First-principles data

Q: What does r2SCAN+rVV10 give for MgBaGeSe4 (Ama2)?
A: The enthalpy of formation is -1.29 eV atom⁻¹.

Q: What does r2SCAN give for CuSrF6 (R-3m)?
A: The theoretical bandgap energy is 0.00 eV.

Q: What does r2SCAN+rVV10 give for CdNa2Se2 (Cmc21)?
A: The magnetization M is 0.00 μB per atom.

Q: What does PBE give for AlB2-type MgB2 (P6/mmm)?
A: The crystallographic density D_x is 2.64 g/cm³, the cohesive energy per atom is 4.80 eV atom⁻¹ and the total DOS at the Fermi energy is 0.23 per eV per atom.
Measurements on it find a density of 2.62 g/cm³ (AlB2 type, powder, directly measured) and a cohesive energy of 323.3 kcal/mol (derived from formation enthalpy at 298 K).

Task: estimate the r2SCAN+U result for CoMnTeO6 (P42nm).
Answer: degree of spin polarisation of a current flowing in the best direction 0.0 %, maximal altermagnetic spin-splitting energy 0.00 eV, average altermagnetic spin splitting 0.000 eV and stabilization energy of the best altermagnetic state over the best non-altermagnetic state -19.7 meV per magnetic atom

Task: estimate the r2SCAN+rVV10 result for hollandite Cr4KO8.
Answer: cell volume per atom 10.6 Å³/atom

Q: What does HSE06 give for beta-CrO2H (Pmn21)?
A: The cell volume per atom is 7.8 Å³/atom.
In the lab, it shows a volume of 7.82 Å³/atom (diffraction).

Task: estimate the r2SCAN result for TaUN3 (Pnma).
Answer: enthalpy of formation -1.36 eV atom⁻¹

Q: What does r2SCAN give for Fe3RbO5 (P-1)?
A: The enthalpy of formation is -1.62 eV atom⁻¹.

Q: What does r2SCAN give for Fe5Co4Ge3O16 (C2)?
A: The maximum on-site magnetic moment is 3.55 μ_B and the energy gain of the FM state over the most stable alternative spin configuration is -92 meV per magnetic atom.

Q: What does HSE06 give for Zn2TlNaF6 (Pmc21)?
A: The theoretical min. direct gap is 5.38 eV.

Task: estimate the HSEsol result for Bi2CsBr7 (P-1).
Answer: theoretical min. direct gap 3.34 eV, theoretical electronic band gap E_g with SOC included 2.69 eV, crystallographic density D_x 4.97 g/cm³ and ΔE vs. competing phases 6 meV per atom